First-principles data

HISS run on TaRhCoCu (F-43m) (remark: without LO-TO splitting) finished: highest phonon wavenumber at q = 0 (without LO–TO splitting) = 243 cm⁻¹
HSE06+D3 run on F (fluorine) (No. 176), at 4 GPa (remark: doubtful: two programs disagree under rVV10) finished: theoretical energy band gap = 6.48 eV
r2SCAN run on Sc2Cu2S3Te (No. 5) finished: theoretical energy band gap = 0.75 eV
HSE06 run on Zn4SnS5 (No. 44) finished: lowest Γ-point phonon frequency excluding acoustic modes (imaginary reported as negative) = 31.92 cm⁻¹
PBEsol run on RhIrNiW (No. 119) finished: Debye characteristic temperature from elastic data = 418.8 K
WC run on Pd2MgCaSi2 (No. 164), with the lattice vectors of CaMgPd2Ga2 finished: density of states N(E) averaged over approximately EF ± 0.2 eV = 0.425 states/eV per atom
PBEsol run on Cd5ZnO6 (No. 155) finished: theoretical energy band gap = 0.00 eV; vs experiment: Cd5ZnO6 (alloy, Fm-3m): band gap 1.09 eV (film, ARPES)
PET-MAD-S 1.6 (machine-learned potential) run on PdTi8 (No. 139) finished: cell volume per atom = 16.8 Å³ per atom
HISS run on SrAgBi (P63mc), on the lattice of CaAgBi finished: theoretical energy band gap = 0.60 eV
PET-MAD-S 1.6 (machine-learned potential) run on Nb2C (diniobium carbide) (No. 164) finished: cell volume per atom = 14.2 Å³ per atom
PBEsol run on matlockite-type BaFI finished: formation energy from the elements = -3.02 eV per atom
LAK run on Na2TeCl4I2 (No. 87) (remark: doubtful: it includes the strain energy of another functional's geometry) finished: formation energy from the elements = -1.18 eV per atom
MACE-MPA-0 (machine-learned potential) run on AgY2O2 (No. 139) finished: arithmetic mean of the Voigt and Reuss shear moduli = 32.23 GPa, modulus of elasticity (Hill average) = 84.33 GPa, elastic modulus C11 = 127.0 GPa, elastic modulus C12 = 55.57 GPa, elastic modulus C13 = 49.41 GPa, elastic modulus C33 = 101.4 GPa
r2SCAN run on Cu2AgMg (No. 139) finished: formation energy from the elements = -0.01 eV per atom
HSE12s run on SnGe3C2 (No. 8), at 8 GPa finished: cell volume per atom = 15.2 Å³ per atom
HSE06 run on Mo2Ge (No. 139) finished: density of states N(E) averaged over approximately EF ± 0.2 eV = 0.469 states/eV per atom, ⟨vF⟩ = 5.728 10⁵ m/s
AM05 run on CdBaOS (No. 186) finished: theoretical energy band gap = 1.93 eV
PET-OMat-S (machine-learned potential) run on KH2SI (No. 51) finished: cell volume per atom = 31.7 Å³ per atom
HSE06 run on LiC2HO2 (No. 2) (remark: doubtful: the step to a band edge, which was taken from another method's bands, may not hold here) finished: theoretical energy band gap = 4.52 eV
HSE12 run on TiHfN2O (No. 107), -0.8% isotropic strain within the (110) plane finished: theoretical smallest valence-to-conduction band gap at the same k-point = 2.809 eV
r2SCAN run on Pb5S3Te2 (No. 119) finished: cell volume per atom = 36.1 Å³ per atom
HSE06 run on HgTi2 (No. 139) finished: density of states N(E) averaged over approximately EF ± 0.2 eV = 0.428 states/eV per atom, ⟨vF⟩ = 3.414 10⁵ m/s
DD-RSH-CAM run on LiMnBr4 (I-4) finished: highest spin moment of any atom = 4.168 Bohr magnetons
PBEsol run on MgZnTe2 (P-4m2), +1.5% biaxial strain in the (100) plane finished: E_strained − E_unstrained = 2.876 meV/atom, mean in-plane stress σ∥ (positive = tensile) = 1.140 GPa
HSE06 run on Ta2AuZn (P4/mmm) finished: bulk modulus B0 = 182 GPa
HSE06 run on CuCsFr2F6 (No. 225) (remark: without LO-TO splitting) finished: highest phonon wavenumber at q = 0 (without LO–TO splitting) = 494 cm⁻¹
BLYP run on InBN2 (P-4m2) (remark: doubtful: it includes the strain energy of another functional's geometry) finished: formation energy from the elements = -0.02 eV per atom
HSE06 run on Co3MnSe4 (No. 215) finished: highest spin moment of any atom = 4.456 Bohr magnetons
PBEsol run on Sc2GeS (No. 166) finished: bulk modulus B0 = 90 GPa
rev-vdW-DF2 run on Mg5PdAl (P4/mmm) finished: theoretical energy band gap = 0.00 eV
r2SCAN run on Cr3TiW2 (No. 38) finished: lowest Γ-point phonon frequency excluding acoustic modes (imaginary reported as negative) = 151.4 cm⁻¹
HSE06 run on Fe2Gd (No. 216) finished: density of states N(E) averaged over approximately EF ± 0.2 eV = 1.020 states/eV per atom, spin polarization around the Fermi energy = -77.87 %, highest spin moment of any atom = 7.993 Bohr magnetons